Calculated properties

Within DFT-r2SCAN, CrFeIr2 [#123] is found to have a net moment of 0.00 μB/atom.
CsK2CuS2 [#58] was studied in r²SCAN+rVV10, where its field gradient Vzz (Cs) equals 5.46 ×10²¹ V/m², its field gradient's asymmetry (Cs) equals 0.00, its quadrupole coupling size (Cs) equals 0.453 MHz, its highest NQR line (Cs) equals 0.097 MHz, its field gradient Vzz (K) equals -1.03 ×10²¹ V/m² and its field gradient's asymmetry (K) equals 0.38.
Within r²SCAN+U, Eu2Mo2O7 [#166] (remark: One compound that might be among its lowest competing phases, Eu4Mo4O11 (from the Materials Project, space group Pbam, with 76 atoms in its primitive cell), went uncalculated, so the energy above the hull may be too low) is found to have an energy above hull of 0.0 meV/atom.
Within DFT-r2SCAN, NaSr3Mg8 [R3m] is found to have a colour CIELAB (L*) of 91, a colour CIELAB (a*) of -2, a colour CIELAB (b*) of 10 and a colour CIELAB (C*) of 10.
Within r²SCAN+U, V2O3F3 [#1] is found to have an electron mass (at 7° from the normal to the bc plane) of 21 m_e.
Within DFT-r2SCAN, HfFe4Sb [#216] is found to have a magnetisation of 1.21 T and a spin polarisation at Fermi level of -85 %.
Within DFT-r2SCAN, ZrTaRu2Si2 [#6] is found to have a calculated band gap with spin-orbit coupling of 0.00 eV.
Within DFT-r2SCAN, Ag3CrTi3S8 [#166] is found to have a volume of 18.6 Å³/atom.
Within DFT-r2SCAN, ScZr2Zn [#139] is found to have a nearest neighbours (Sc–Zn) of 2.89 Å, a nearest neighbours (Zr–Zn) of 2.92 Å and a nearest neighbours (Zr–Zr) of 3.17 Å.
YTiSb [#139] was studied in DFT-r2SCAN, where its states at the Fermi level per eV per atom of its element (Y 4d) equals 0.75, its states at the Fermi level per eV per atom of its element (Ti 3d) equals 0.88, its states at the Fermi level per eV per atom of its element (Sb 5s) equals 0.003 and its states at the Fermi level per eV per atom of its element (Sb 5p) equals 0.057.
VS2 [#187] was studied in r²SCAN+rVV10 (remark: elastically unstable), where its elastic constant (C11) equals 169 GPa, its elastic constant (C12) equals 49.7 GPa, its elastic constant (C13) equals 3.2 GPa, its elastic constant (C33) equals 34.7 GPa and its elastic constant (C44) equals -7.1 GPa.
Mn2GaC MAX phase [#194] was studied in DFT-r2SCAN, where its field gradient Vzz (Mn) equals -0.98 ×10²¹ V/m², its field gradient's asymmetry (Mn) equals 0.00, its quadrupole coupling size (Mn) equals 7.83 MHz, its highest NQR line (Mn) equals 2.35 MHz, its field gradient Vzz (Ga) equals -9.91 ×10²¹ V/m² and its field gradient's asymmetry (Ga) equals 0.00.
Within DFT-r2SCAN, BaYIn2 [#123] is found to have an electrons per atom (filled shells, In 5p) of 2.5 and a band centre from the Fermi level (filled shells, In 5p) of -1.69 eV.
Within DFT-r2SCAN, Ti2CoRh [Fm-3m] is found to have an absorption of a small sphere in water (400 to 700 nm) of 8.9 μm²/μm³ and an absorption of a small sphere in water (700 to 1350 nm) of 6.3 μm²/μm³.
Within DFT-r2SCAN, Zr5Zn3 [#140] is found to have a magnetisation of 0.23 T and a spin polarisation at Fermi level of -11 %.
Within DFT-r2SCAN, TaCuSi2 [#129] is found to have an interband ε2 (0.5 eV) of 17, an interband ε2 (0.75 eV) of 22, an interband ε2 (1 eV) of 33, an interband ε2 (1.25 eV) of 20, an interband ε2 (1.5 eV) of 18 and an interband ε2 (2 eV) of 29.